First-principles data

Task: estimate the rev-vdW-DF2 result for PbCaSn₂O₆ in #123 (remark: doubtful).
Answer: hole mass (harmonic mean over directions) 1.820 m_e

Task: estimate the DFT (LDA) result for Sn₇ZnO₈ in #25 ((001)-plane biaxial strain: -1%).
Answer: hole mass (harmonic mean over directions) 1.488 m_e

In experiments on SrCoO3 (Pm-3m), the volume is 11.23 Å³/atom (diffraction).
Q: What does DFT-PBEsol give for perovskite SrCoO₃?
A: The volume is 10.8 Å³ per atom.

Q: What does HSE06@PBE give for SnGeSi₂O₈ in #47 (uniaxial ε_[010] = +2.4%, ε⊥ = 0)?
A: The calculated smallest direct gap is 4.032 eV.

Q: What does DFT-r2SCAN give for SnF₂ in #136 (remark: doubtful: it includes the strain energy of another functional's geometry)?
A: The energy relative to the P41212 structure is 163.7 meV/atom.

Task: estimate the DFT-PBEsol result for PbMgSb₄O₁₂ in #162.
Answer: mean electron effective mass 0.36 electron masses

Task: estimate the r2SCAN+rVV10 result for MnCoBi in #62.
Answer: calculated band gap 0.00 eV

Q: What does DFT-PBEsol give for a 2D slab of GeSb₂Se₂Te₂ (remark: doubtful)?
A: The ionization potential is 5.16 eV.

Task: estimate the DFT-HSE06 result for S in #154.
Answer: calculated smallest direct gap 3.192 eV

Q: What does DFT-PBEsol give for LaAgSb₂ in #129 ((100)-plane biaxial strain: +1.2%)?
A: The energy relative to the unstrained cell is 2.595 meV/atom and the mean in-plane stress, positive in tension is 1.365 GPa.

Q: What does LAK give for Ag₃Al in #225?
A: The density of states within about 0.2 eV of the Fermi level is 0.275 states/eV per atom and the mean Fermi velocity is 13.14 10⁵ m/s.

Q: What does DFT-PBE give for Be₂YN₂Cl in #187?
A: The mean electron effective mass is 1.07 electron masses.

Task: estimate the RPBE result for Pb₂ScNbO₆ in #38.
Answer: mean electron effective mass 0.73 electron masses

Q: What does DFT-PBEsol give for Sr2GaSbO6 in Fm-3m (+2% biaxial strain in the (110) plane)?
A: The volume is 12.6 Å³ per atom.

Q: What does DFT-PBE give for cubic SrHfO₃?
A: The lowest optical phonon at the zone centre (negative if imaginary) is -37.23 cm⁻¹.

Q: What does DFT-PBEsol give for InAlSe3 in P63/mmc (remark: doubtful)?
A: The density of states within about 0.2 eV of the Fermi level is 0.013 states/eV per atom.

Q: What does DFT-PBEsol give for MgSiO₃ in #12 ((001)-plane biaxial strain: +3%)?
A: The mean electron effective mass is 0.43 electron masses.

Q: What does DFT-r2SCAN give for VW in #65?
A: The density of states at the Fermi level is 0.902 states/eV per atom and the mean Fermi velocity is 4.996 10⁵ m/s.

Q: What does DFT-PBEsol give for InGaP2 in P3m1 (-3% biaxial strain in the (0001) plane)?
A: The volume is 21.7 Å³ per atom.

Q: What does DFT-HSE06 give for HfZrTi₂O₈ in #6?
A: The calculated smallest direct gap is 4.571 eV.

Measurements on TiAu (orthorhombic Pmma) find a = 4.632, c = 4.886 Å (300 K, x-ray diffraction, on the paper's own axes).
Q: What does DFT-PBEsol give for TiAu in #51 (pressure: 9 GPa)?
A: The lattice constant a is 4.545 Å, the lattice constant b is 2.783 Å, the lattice constant c is 4.869 Å, the density is 13.20 g/cm³, the mean distance to the nearest neighbour is 2.752 Å and the mean distance from the Au site to its 12 nearest neighbours is 2.792 Å.

Task: estimate the PET-MAD-S 1.6 (machine-learned potential) result for LaPt₂Si in #166 (+1% strain applied along the [112̄0] axis).
Answer: energy relative to the unstrained cell 1.010 meV/atom and uniaxial stress, positive in tension 1.589 GPa

Q: What does DFT-PBEsol give for K₂TaNbO₆ in #123 ((110)-plane biaxial strain: -0.5%)?
A: The lowest optical phonon at the zone centre (negative if imaginary) is -162.8 cm⁻¹.

Q: What does DFT (LDA) give for Ga₂AlN₃ in #71 (-1% strain applied along the [100] axis)?
A: The energy relative to the unstrained cell is 1.308 meV/atom and the uniaxial stress, positive in tension is -4.767 GPa.

Q: What does LDA+U give for Li₂NiW₂O₈ in #2 ((010)-plane biaxial strain: +2%)?
A: The net magnetic moment is 0.15 μB per atom.

Q: What does DFT-PBEsol give for ScAuP in #189?
A: The volume is 16.8 Å³ per atom.

Q: What does mBJ give for SnGeSeTe in #26?
A: The mean electron effective mass is 0.26 electron masses.

Task: estimate the PBE0@PBE result for a sheet of Bi3SbSe6 (+2% uniaxial strain in its plane, at right angles to a shortest lattice vector) (remark: doubtful).
Answer: ionization potential 6.35 eV

Experiment gives SrTiO3 (Pm-3m) a volume of 11.91 Å³/atom (diffraction).
Q: What does DFT-PBE give for SrTiO₃ in #160?
A: The volume is 12.3 Å³ per atom.

Q: What does r2SCAN+D4 give for InGa₃Se₂S₂ in #156?
A: The elastic constant C13 is 9.42 GPa, the elastic constant C33 is 32.80 GPa and the elastic constant C44 is 8.68 GPa.

Task: estimate the PET-OMat-S+D3(BJ) (machine-learned potential) result for BaNb2Ta2O11 in R-3m (remark: without LO-TO splitting).
Answer: highest zone-center phonon frequency 973 cm⁻¹

Experimentally, CdSe (P63mc) has a volume of 28.05 Å³/atom (diffraction).
Q: What does DFT-PBEsol give for zinc-blende CdSe in F-43m?
A: The volume is 28.1 Å³ per atom.